LiAl2C2 in P-3m1 by PBE → computed energy band gap 0.0 eV
InSeI in R3m by r2SCAN+rVV10 → average volume per atom 34 Å3/atom; vs experiment: InSeI (I41/a): volume = 36.45 Å³/atom (diffraction)
NaTaO2(OH)2 in Fdd2 by r2SCAN+rVV10 → magnetization M 0.0 μB per atom
KCrSnS4 in P21/m by r2SCAN+rVV10 → heat of formation -1.0 eV atom⁻¹
K2CS3 in C2/c by r2SCAN → average volume per atom 32 Å3/atom
Ti4Al3C2 in P3m1 by r2SCAN → heat of formation -0.6 eV atom⁻¹
Rb5Ba2MnSi2 in Amm2 by r2SCAN → heat of formation -0.2 eV atom⁻¹
KTlU2O6 in Fm-3m by r2SCAN → average volume per atom 16 Å3/atom
ScMnPd2 in P42/mmc by r2SCAN → magnetization M 0.0 μB per atom
AlVO4 in I-4, temperature: 800 by PET-MAD corrected by r2SCAN → thermal expansion anisotropy (α_max − α_min along the cell axes) from 300 K to 800 K in MD with a DFT-corrected potential 0.7 ×10⁻⁶ K⁻¹
Hf3InN in Pm-3m by r2SCAN+rVV10 → heat of formation -0.8 eV atom⁻¹
Sc4Ni7Si6 in Im-3m by PBE → average volume per atom 14 Å3/atom